Calculated properties

crystal	space group	case	functional	remark	result	experimental value
GeSiC2	P-6m2	+0.5% uniaxial strain along [1-100]	GFN1-xTB (tight binding)	doubtful: it relaxed to a cell whose proportions differ from the given one's by over 8%	E(ε) − E(0) 0.432 meV atom⁻¹; uniaxial stress (+ tensile, − compressive) 1.519 GPa	-
tetragonal AuNiY2C	P4/mmm	keeping the Y2NiCuC lattice	optB86b-vdW	-	calculated E_gap 0.00 eV	-
tetragonal Cu8Co	I4/mmm	-	PET-OMat-S (machine-learned potential)	without LO-TO splitting	maximum zone-center phonon frequency (no LO-TO splitting) 230 1/cm	-
tetragonal GaAlAg2S4	I-4	-	r2SCAN meta-GGA	-	atomic volume 21.4 Å3/atom	-
orthorhombic W7Cr2V3	Immm	(100) biaxial strain, ε = +1.2%	PET-OMAD-S (machine-learned potential)	-	E(ε) − E(0) 4.567 meV atom⁻¹; average in-plane stress (tensile positive) 4.233 GPa	-
tetragonal ZnLi2Sc3	P4/mmm	-	MACE-MPA-0 (machine-learned potential)	-	elastic constant C44 32.22 GPa; Poisson's ratio (Voigt–Reuss–Hill average) 0.258; polycrystalline P-wave velocity 4.888 km s⁻¹; transverse sound velocity vt of the polycrystalline aggregate 2.792 km s⁻¹; elastic-constant Debye temperature TD 339.0 K	-
α-stannous sulfide	Pnma	(100) biaxial strain, ε = -1%	r2SCAN meta-GGA	-	atomic volume 25.3 Å3/atom	unstrained SnS (Pnma): volume 24.31 Å³/atom (diffraction)
orthorhombic La3As2O	Immm	-	DFT (PBEsol)	-	atomic volume 24.4 Å3/atom	-
cubic In2Ni	Fm-3m	keeping the PdIn2 lattice	TM	-	net magnetic moment μ 0.00 μB per atom	-
orthorhombic AuCsSe	Cmcm	-	BEEF-vdW	-	atomic volume 40.3 Å3/atom	volume 35.34 Å³/atom (diffraction)
rhombohedral Sn4HgS5	R-3m	-	r2SCAN+SOC	-	atomic volume 23.7 Å3/atom	-
tetragonal MgS (magnesium monosulfide)	P42/mnm	-	HLE16	-	calculated E_gap 5.03 eV	-